DFT (LDA) predicts that a sheet of AlAsSiS has a calculated max. energy gap near EF of 1.822 eV and a calculated energy separation between the highest filled and lowest empty states of 1.822 eV.
r²SCANh predicts that the V_Cl^{×} defect (site 1 of 2) in rhombohedral Na2PbCdCl6 (R3) (30-atom cell) has a calculated max. energy gap near EF of 2.851 eV, a calculated energy separation between the highest filled and lowest empty states of 1.247 eV, a total spin moment per cell of 1 μB and a maximum local spin moment of 0.308 μB.
DFT-HSE06 gives rutile (titanium(IV) oxide) a calculated max. energy gap near EF of 3.374 eV and a calculated energy separation between the highest filled and lowest empty states of 3.374 eV. Measurements on it find a band gap of 3.1 eV (rutile, nominal reported gap).
DFT (LDA) predicts that the V_Sn^{×} defect in triclinic PbSnS2 (P-1) (32-atom cell) (remark: doubtful: the cells may differ in a second way, such as a distortion that only some of them made, so their differences needn't come from the stated change) has a calculated max. energy gap near EF of 0.249 eV and a calculated energy separation between the highest filled and lowest empty states of 0.249 eV. In experiments on undoped PbSnS2 (Pnma), the optical gap is 1.05 eV.
DFT-r2SCAN gives the Sn_Ge defect in rhombohedral GeSi11 (R3) (1 in 4) a calculated max. energy gap near EF of 0.580 eV and a calculated energy separation between the highest filled and lowest empty states of 0.580 eV.
DFT-r2SCAN gives a neutral Cu-on-Ag antisite in Rb2AgCuBr4Cl2 (I4/mmm) (40-atom cell) a calculated max. energy gap near EF of 2.583 eV and a calculated energy separation between the highest filled and lowest empty states of 0.000 eV.
HSE06+D3(BJ) predicts that the Bi_Se defect in triclinic IrPS3Se (P-1) (1 in 6) has a calculated max. energy gap near EF of 1.415 eV and a calculated energy separation between the highest filled and lowest empty states of 0.000 eV.
DFT-HSE06 gives the Ir_Si defect in cubic perovskite strontium metasilicate (1 in 8) a calculated max. energy gap near EF of 2.548 eV and a total spin moment per cell of 1 μB.
DFT-HSE06 gives the V_Sb^{×} defect (next to 2 Ga and 2 In) in triclinic ordered In0.2Ga0.6Al0.2Sb (P1) (30-atom cell) a calculated max. energy gap near EF of 0.308 eV and a calculated energy separation between the highest filled and lowest empty states of 0.000 eV.
r²SCAN+D3(BJ)-ATM predicts that Ta substituting for Ti in ZrTiSi2O8 (Cm) (1 in 4) has a calculated max. energy gap near EF of 3.437 eV and a calculated energy separation between the highest filled and lowest empty states of 0.000 eV.
DFT-PBEsol gives the Sb_Ge defect in tetragonal ordered Ge0.125Si0.875 (P-4m2) (1 in 4) a calculated max. energy gap near EF of 0.305 eV and a calculated energy separation between the highest filled and lowest empty states of 0.000 eV.
SCAN0 gives the As_Sn defect in tetragonal distrontium stannate (P4_2/ncm) (1 in 4) a calculated max. energy gap near EF of 2.542 eV and a calculated energy separation between the highest filled and lowest empty states of 0.000 eV. In experiments on undoped Sr2SnO4 (Cmce), the optical gap is 4.6 eV (roughly, at an unstated temperature, by optical absorption).